Calculated properties

## rock-salt SrSe (space group #225), at the r2SCAN+rVV10 geometry
an optimally tuned hybrid with spin-orbit coupling results
calculated Eg^dir: 4.46 eV
observed: smallest direct gap 4.47 eV (NaCl structure, 2 K, at X)

## CsCdAuS2 (space group Cmme)
DFT-LDA results
ΔEf: -0.74 eV/atom

## CoPt3 (space group Pm-3m)
GGA-PBE results
spin moment per Co atom: 2.12 μB
spin moment per Pt atom: 0.11 μB
observed: ordered moment 1.64 μB (for Co, polarized neutron diffraction), ordered moment 0.26 μB (for Pt, polarized neutron diffraction)

## Sb2O5 (space group C2/c)
r²SCAN results
unit-cell edge length a: 12.708 Å
b: 4.812 Å
c lattice constant: 5.453 Å
∠(a, c): 103.72 deg
observed: a = 12.65, b = 4.78, c = 5.42 Å (powder, X-ray diffraction, on the paper's own axes)